Computed values

[rev-vdW-DF2] ordered GeS0.5Se0.25Te0.25 (Pm), isolated sheet, 1 layer (remark: doubtful): E_vac − E_VBM = 4.37 eV
[DFT-PBEsol] palladium, thin film exposing the (111) face, about 11 Å thick, with Co for the outermost Pd: work function φ = 4.85 eV
[DFT-PBE] Ta8C5 (R-3m): density of states within about 0.4 eV of the Fermi energy = 0.434 states/eV per atom
[DFT-PBEsol] CdHg2Te3 (Imm2), (010) surface plane, 20.7 Å film: conduction band minimum below the vacuum level = 4.68 eV
[SCAN] AlCl3 (R-3c), neutral Al interstitial, 32-atom cell: computed largest energy gap near the Fermi level = 2.216 eV, computed energy separation between the highest filled and lowest empty states = 0.000 eV
[DFT-PBE] B2 IrGa, neutral C at an interstitial site, 32-atom cell: computed energy separation between the highest filled and lowest empty states = 0.000 eV
[DFT-PBEsol] ordered Ge0.75Si0.25 (P3m1), Mn dopant on a Si site (site 2 of 2), 1 in 8 (remark: doubtful: the moment doesn't fit the electron count, so bands are partly filled on this k-mesh): total magnetic moment per cell = 3.42 μ_B, maximum spin magnetic moment on a single atom = 3.198 μ_B
[DFT-PBEsol] Mo2GaC MAX phase (P63/mmc), neutral N interstitial, 32-atom cell: maximum host-atom displacement = 0.196 Å
[DFT-PBEsol] 2H-LiNbS2, (11-20) surface plane, 8.4 Å film (remark: doubtful: it includes the strain energy of another functional's geometry): surface energy = 1.71 J/m2
[DFT-r2SCAN] Si5C2Ge3 (C2), neutral Si vacancy (site 1 of 3), 30-atom cell (remark: doubtful: the moment doesn't fit the electron count, so bands are partly filled on this k-mesh): total magnetic moment per cell = 1.199 μ_B, maximum spin magnetic moment on a single atom = 0.235 μ_B
[DFT-PBE] ordered MoTe1.25Se0.75, isolated sheet: average nearest-neighbour interatomic distance = 2.621 Å, thickness d from the bottommost to the topmost atom = 3.749 Å, lattice parameter a = 6.911 Å, lattice parameter b = 11.95 Å, average nearest-neighbor distance around Se (CN = 3) = 2.549 Å, average nearest-neighbor distance around Te (CN = 3) = 2.727 Å
[AM05] rhombohedral BaTiO3 (R3m), V substituting for Ti, 1 in 7 (remark: doubtful: it includes the strain energy of another functional's geometry): substitutional energy = 2.50 eV
[DFT-r2SCAN] gallium phosphide (R-3m), neutral Ga-on-P antisite defect, under +0.75% of biaxial strain in the (0001) plane, 28-atom cell (remark: doubtful: the moment doesn't fit the electron count, so bands are partly filled on this k-mesh): computed largest energy gap near the Fermi level = 0.583 eV, computed energy separation between the highest filled and lowest empty states = 0.000 eV [expt.: undoped GaP (phase not stated): band gap 2.26 eV (indirect, approximate)]
[DFT (LDA)] WVS2Te2 (P-6m2), Se dopant on a Te site, 1 in 8 (remark: doubtful: it includes the strain energy of another functional's geometry): substitutional energy = -1.02 eV
[mBJ] ordered Cd0.5Zn0.5S0.75Se0.25 (Pm): computed largest energy gap near the Fermi level = 2.710 eV, computed energy separation between the highest filled and lowest empty states = 2.710 eV
[DFT-PBEsol] TaSiC2 (P63mc), (10-10) surface plane, 5.5 Å film: conduction band minimum below the vacuum level = 4.99 eV
[LAK] Si3Ge5 (P-43m): atomic volume = 22.6 A^3/atom
[MACE-MPA-0 (machine-learned potential)] ordered PbS0.8Se0.2 (C2/m), (100) surface plane, 6.2 Å film: surface energy = 0.37 J/m2
[DFT-PBEsol] ordered Sc0.4In0.4Ga0.2N (R3m), neutral In vacancy defect (site 2 of 2), 30-atom cell: avg. 1NN radial relaxation around the defect (+ outward, − inward) = 0.132 Å, maximum host-atom displacement = 0.162 Å
[DFT-PBEsol] Y3InAlN5 (Imm2): reciprocal of the direction-averaged inverse hole effective mass = 0.502 mₑ
[DFT-PBEsol] ordered AlAs0.4Sb0.6 (I-4m2), neutral Sb self-interstitial, 30-atom cell: maximum host-atom displacement = 1.823 Å
[MACE-MPA-0 (machine-learned potential)] ordered YSc0.5In0.5N2 (Cm), (010) surface plane, 5.1 Å film: surface energy = 2.03 J/m2
[PET-OMAD-S (machine-learned potential)] α-tungsten monoboride (I41/amd): atomic volume = 10.3 A^3/atom [expt.: volume 10.27 Å³/atom (diffraction)]
[HSE06@PBE] ordered Hf0.25Zr0.75O2 (Amm2), neutral O vacancy defect (site 4 of 6), 24-atom cell: computed largest energy gap near the Fermi level = 3.742 eV, computed energy separation between the highest filled and lowest empty states = 2.127 eV